Calculated properties

RuMg3 (No. 139)
functional: HSE06 hybrid DFT
remark: doubtful: it includes the strain energy of another functional's geometry
heat of formation: 0.02 eV atom⁻¹

LiCl (lithium chloride) (No. 194)
functional: HSE06 hybrid DFT
heat of formation: -1.91 eV atom⁻¹
observed: LiCl (Fm-3m): formation enthalpy -408.5 kJ/mol, or -2.117 eV/atom (compiled standard enthalpy)

HfZrV2Se8 (C2/m), sheet, 1 layer
functional: rVV10
cleavage energy E_cl: 0.43 J m-2

Ca2KO6I (No. 146), neutral calcium on the iodine site (Ca(I)), 40-atom cell, from the pure elements
functional: BLYP
remark: doubtful: it includes the strain energy of another functional's geometry
formation energy E_f: 1.17 eV

La2NiGa6 (Fm-3m)
functional: SevenNet-0 (machine-learned potential)
G_H: 23.62 GPa
polycrystalline Young's modulus (Hill): 64.71 GPa
C11: 122.8 GPa
C12: 63.04 GPa
C44: 20.17 GPa
Poisson's ratio (Voigt–Reuss–Hill average): 0.370

MoFr2OCl5 (No. 107)
functional: DFT (PBEsol)
directional harmonic mean hole mass ⟨1/m_h*⟩⁻¹: 2.877 mₑ
G_H: 5.54 GPa
polycrystalline Young's modulus (Hill): 14.17 GPa
C11: 16.70 GPa
C12: 5.62 GPa
C13: 8.52 GPa

SnTi2 (No. 194), substitutional yttrium on the tin site (Y(Sn)), 1 in 12
functional: r2SCAN+SOC
remark: doubtful: it includes the strain energy of another functional's geometry
substitution energy E_sub: 2.84 eV

AlNb2C MAX phase (No. 194), substitutional iron on the aluminum site (Fe(Al)), 12.5% Fe
functional: HSE06 hybrid DFT
remark: doubtful
total spin moment m_s of the cell: 3.478 μB

ZnCd3SeTe3 (No. 25), substitutional aluminum on the cadmium site (Al(Cd)) (next to 1 Se and 3 Te), 1 in 12
functional: DFT-LDA
remark: doubtful: it includes the strain energy of another functional's geometry
substitution energy E_sub: 0.43 eV

RbNaPb2Sb2 (Cm)
functional: r2SCAN0
V/N: 36.2 Å^3/atom

AlRh4Mn2Si (No. 123)
functional: r2SCAN meta-GGA
remark: doubtful: it includes the strain energy of another functional's geometry
formation energy referenced to the Fm-3m phases of MnRh2Al and MnRh2Si: -37.51 meV per atom

AuRuTa (No. 107)
functional: DFT (PBEsol)
G_H: 60.58 GPa
polycrystalline Young's modulus (Hill): 167.1 GPa
C11: 284.8 GPa
C12: 269.3 GPa
C13: 174.3 GPa
C33: 292.6 GPa

Hf2Ti2VN5 (R-3m), P substituting for N (next to 6 Hf), 20% P
functional: r2SCAN meta-GGA
electronic DOS in a window of about ±0.4 eV centered on the Fermi energy: 0.528 states/eV per atom

Ag9In2Bi (P4/mmm)
functional: r2SCAN+D4
electronic DOS in a window of about ±0.4 eV centered on the Fermi energy: 0.275 states/eV per atom

AlCo2U2 (No. 127), substitutional manganese on the cobalt site (Mn(Co)), 1 in 12
functional: HSE06 hybrid DFT
remark: doubtful: it includes the strain energy of another functional's geometry
substitution energy E_sub: 1.08 eV

CoPdSi (P4/nmm), (100) surface, 3.5 Å film
functional: HSE06 hybrid DFT
vacuum work function: 4.57 eV

Pd2CaBa3O6 (No. 5)
functional: DFT (PBEsol)
CBM effective mass: 0.82 mₑ

Ga5P2Sb3(100) (No. 44), 8.3 Å film
functional: DFT (PBEsol)
VBM depth below vacuum: 4.86 eV

Ni2CuMn5Ca4As8 (No. 42)
functional: DFT (PBEsol)
electronic DOS in a window of about ±0.4 eV centered on the Fermi energy: 0.759 states/eV per atom
spin polarization P close to the Fermi level: -38.42 %
largest single-site spin moment (m_max): 3.171 μB
formation energy referenced to the P-4m2 phases of Ca2Cu3NiAs4 and Ca2Mn3NiAs4: -13.35 meV per atom

NiCa2Te4O10Cl2 (No. 2), neutral chlorine interstitial (Cl(i)), 38-atom cell, from the pure elements
functional: HSE06 hybrid DFT
remark: doubtful: it includes the strain energy of another functional's geometry
formation energy E_f: 2.50 eV

HgZn3Se4 (P3m1)
functional: DFT (PBEsol)
G_H: 23.01 GPa
polycrystalline Young's modulus (Hill): 61.19 GPa
C11: 89.00 GPa
C12: 45.43 GPa
C13: 38.92 GPa

MgBaAsH (No. 156), substitutional germanium on the arsenic site (Ge(As)), 1 in 9
functional: HSE06 hybrid DFT
computed gap between the highest occupied and lowest unoccupied levels: 1.025 eV
total spin moment m_s of the cell: 1 μB
largest single-site spin moment (m_max): 0.341 μB

Ba2In5Al3 (C222), Sn substituting for Al (5-fold site), 1 in 9
functional: r2SCAN meta-GGA
substitution energy E_sub: -0.11 eV

Zn4Mg2GeO8 (No. 139)
functional: DFT (PBEsol)
volumetric mass density: 5.568 g/cm^3
average nearest-neighbor distance: 2.024 angstrom
lattice constant a: 5.999 angstrom
c-axis lattice parameter: 8.466 angstrom
mean separation ⟨d⟩ between magnesium and its 6 closest neighbors: 2.126 angstrom
mean separation ⟨d⟩ between zinc and its 6 closest neighbors: 2.126 angstrom

AuNi2MgN (No. 123), substitutional arsenic on the nitrogen site (As(N)), 25% As
functional: HSE06 hybrid DFT
electronic DOS in a window of about ±0.4 eV centered on the Fermi energy: 0.283 states/eV per atom

Nb3TaZr2N6 (No. 6), substitutional phosphorus on the nitrogen site (P(N)) (next to 3 Nb and 3 Zr), 1 in 12
functional: HSE06 hybrid DFT
substitution energy E_sub: 3.40 eV

In4AsSb3 (No. 121), neutral antimony on the arsenic site (Sb(As)), 32-atom cell
functional: HSE06 hybrid DFT
computed widest gap in the density of states around E_F: 0.279 eV
computed gap between the highest occupied and lowest unoccupied levels: 0.279 eV

Au9Ag3Pd2Mg2 (No. 5)
functional: PET-OMat-S (machine-learned potential)
V/N: 17.5 Å^3/atom

BiSrF5 (No. 15)
functional: DFT (PBEsol)
CBM effective mass: 1.30 mₑ

GeSe (germanium monoselenide) (No. 166), atomically thin sheet, 4 layers
functional: r2SCAN+rVV10
computed bandgap: 0.45 eV
observed: GeSe (Pnma): band gap 1.26 eV (nanostructure, 4 layers, diffuse reflectance)

AlGa6BP4Sb4 (No. 8)
functional: PET-OMAD-S (machine-learned potential)
heat of formation: -0.14 eV atom⁻¹

Ga3PtMg3Ge2(10-10) (No. 189), 17.5 Å film
functional: BEEF-vdW
remark: doubtful: it includes the strain energy of another functional's geometry
surface energy: 0.70 J m-2